Computed values

| Formula | Symmetry | Case | Functional | Remark | Result | lab value |
|---|---|---|---|---|---|---|
| C$_{16}$H$_{30}$Si$_2$ | P$\bar{1}$ | under 0.5 GPa | sX-LDA | - | calculated smallest direct gap 4.518 eV; hole mass (harmonic mean over directions) 3.262 m_e | - |
| Sc$_5$Ga$_3$N$_7$P | P3m1 | - | HSE06 | - | calculated smallest direct gap 0.633 eV | - |
| C$_{14}$H$_4$S$_{12}$ | P$\bar{1}$ | (010) plane strained biaxially by -1.2% | r2SCAN+D3(BJ)-ATM | - | calculated smallest direct gap 1.182 eV | - |
| Al$_2$Ga$_6$Se$_5$S$_3$ | P3m1 | (0001) plane strained biaxially by -1.5% | HSE06+D3 | - | calculated smallest direct gap 2.811 eV; hole mass (harmonic mean over directions) 0.688 m_e; energy relative to the unstrained cell 4.667 meV/atom; mean in-plane stress, positive in tension -2.052 GPa | - |
| Mg$_2$BeSeTe$_2$ | Imm2 | (010) plane strained biaxially by +1.2% | HSE06 | - | calculated smallest direct gap 2.633 eV; median energy of the optical transitions 6.227 eV; energy relative to the unstrained cell 1.919 meV/atom; mean in-plane stress, positive in tension 0.975 GPa | - |
| Al$_3$InAs$_2$P$_2$ | P3m1 | uniaxially strained by -1.5% along [11$\bar{2}$0] | HSE06 | - | calculated smallest direct gap 2.399 eV; hole mass (harmonic mean over directions) 0.338 m_e; energy relative to the unstrained cell 1.885 meV/atom; uniaxial stress, positive in tension -1.766 GPa | - |
| RaP$_2$O$_6$ | P$\bar{3}$1m | lattice fixed to that of RaAs$_2$O$_6$ | M05 | - | calculated smallest direct gap 6.431 eV | - |
| Cu4I3Cl | P-43m | -0.5% biaxial strain in the (001) plane | B3PW91 | doubtful: differences from other cells or methods may come from unequal k-meshes, smearings or other settings | calculated smallest direct gap 2.604 eV | - |
| C$_3$H$_6$N$_8$O$_6$ | P$\bar{1}$ | under 1 GPa | HSE06+D3(BJ) | - | calculated smallest direct gap 3.258 eV | - |
| Ga$_2$BeTe$_4$ | I$\bar{4}$ | (001) plane strained biaxially by +1% | HSE06 | - | calculated smallest direct gap 1.871 eV; hole mass (harmonic mean over directions) 0.266 m_e; energy relative to the unstrained cell 1.122 meV/atom; mean in-plane stress, positive in tension 0.658 GPa | - |
| C10H8N6 | P21/c | +3.38% shear strain between [100] and [010] | r2SCAN+D3(BJ) | - | calculated smallest direct gap 3.423 eV | - |
| orthorhombic Cs3TaO4 | Imm2 | - | r2SCAN | - | calculated smallest direct gap 3.944 eV | - |
| C20H12F2N4O4 | C2/c | +1% biaxial strain in the (100) plane | optB88-vdW | - | calculated smallest direct gap 1.488 eV | - |
| C$_{10}$H$_{34}$N$_4$Rb$_2$O$_{22}$P$_4$ | P$\bar{1}$ | - | DD-r2SCANH | - | calculated smallest direct gap 7.796 eV | - |
| YLaCs$_2$O$_4$ | P2/m | - | HSE06 | - | calculated smallest direct gap 3.642 eV; median energy of the optical transitions 11.03 eV | - |
| C$_{17}$H$_{22}$B$_{10}$ | P$\bar{1}$ | - | HSE06+D3(BJ) | doubtful: the cell isn't fully relaxed | calculated smallest direct gap 2.834 eV; hole mass (harmonic mean over directions) 5.325 m_e | - |
| Ti$_3$Pb$_2$CaO$_9$ | Cmmm | under 4.5 GPa | SCAN | - | calculated smallest direct gap 2.324 eV | - |
| TiCl$_2$ | Fmm2 | - | DD-RSH-CAM | - | calculated smallest direct gap 1.574 eV | - |
| gamma-TeO2 | P212121 | +6.75% shear strain between [010] and [100] | DD-r2SCANH | - | calculated smallest direct gap 5.373 eV | unstrained TeO2 (alpha-TeO2 (paratellurite), P41212): smallest direct gap = 3.79 eV (powder, diffuse reflectance spectroscopy) |
| SiGe$_4$C$_3$ | I$\bar{4}$2m | (100) plane strained biaxially by +3% | r2SCAN | - | calculated smallest direct gap 0.415 eV | - |
| MgGeH6 | R-3 | - | PBEsol | - | calculated smallest direct gap 0.524 eV | - |
| Ti$_2$HfS$_6$ | C2/m | lattice fixed to that of HfZr$_2$S$_6$ | PBEsol | - | calculated smallest direct gap 0.408 eV | - |
| TaScBa$_2$O$_6$ | P4/mmm | - | TPSS | - | calculated smallest direct gap 1.310 eV | TaScBa2O6 (Fm-3m): band gap = 4.66 eV (powder, diffuse reflectance) |
| Sn$_2$HgCa$_4$ | R$\bar{3}$m | - | HSE06 | doubtful: the gap is so narrow that the bands may be crossed or inverted | calculated smallest direct gap 0.794 eV | - |